Simulation summary

r²SCAN+rVV10 gives RbGe$_2$F$_5$ in Ima2 a ΔE$_f$ of -2.44 eV per atom.
optB86b-vdW gives Pb$_2$HgO$_2$Cl$_2$ in C2/m a mass per unit volume of 7.80 g/cm³ and an energy relative to competing phases of -56 meV per atom.
VASP (PBEsol) with Borisov's relation gives 120 nm-grained copper with Σ5(310) coincidence site lattice boundaries and an addition of 0.15% hafnium an activation energy for host-metal diffusion in the solute-covered grain boundary of 1.46 eV, a residual solute content in the grains of 0.056 at%, an energy of the segregated relative to the unsegregated state of -1.53 eV and a log10 TTF (hours) of 6.00.
r²SCAN+U predicts that copper dichromate (CuCr$_2$O$_7$) in C2 has a ΔE$_f$ of -1.42 eV per atom.
HSE06 defect energies with PBEsol corrections gives Cu2O, doped with 10^18 cm⁻³ Na, grown at 900 °C with anion share 0.2 and 10^−2 bar of hydrogen, annealed at 400 °C (remark: hydrogen from H2 or its compound with the anion, whichever gives it the lower chemical potential) an acceptor level E$_A$ of 0.145 eV.
r²SCAN+rVV10 gives Na$_2$SnTeO$_6$ in P2$_1$/c a ΔE$_f$ of -1.71 eV per atom.
DD-r²SCANH with spin-orbit coupling gives LaSI in P4/nmm a calculated bandgap of 3.74 eV.
When ZrS2 (P-3m1) is measured, the band gap is 1.68 eV (1T octahedral layered). hybrid DFT (HSE06) gives 1T-zirconium disulfide in P$\bar{3}$m1 a calculated bandgap of 1.56 eV.
Measurements on Cs2Ag2SnS4 (orthorhombic) find a density of 4.796 g/cm³ (calculated from X-ray cell). DFT (r2SCAN) gives Cs$_2$Ag$_2$SnS$_4$ in P4$_2$/mcm a mass per unit volume of 4.41 g/cm³, an energy relative to competing phases of 36 meV per atom and an E$_{coh}$ per atom of 3.24 eV per atom.
As measured, BaCoO3 (P-6m2) has a volume of 13.11 Å³/atom (diffraction). r²SCAN+U predicts that 2H-barium cobaltite has a V/N of 13.2 Å^3/atom.
DFT (PBE) predicts that SrPt$_2$Ge$_2$ in I4/mmm has a ΔE$_f$ of -0.74 eV per atom.
hybrid DFT (HSE06) gives Cs2HfO3 in Cmcm a calculated direct band gap of 2.42 eV, a mass per unit volume of 5.97 g/cm³ and an energy relative to competing phases of 128 meV per atom.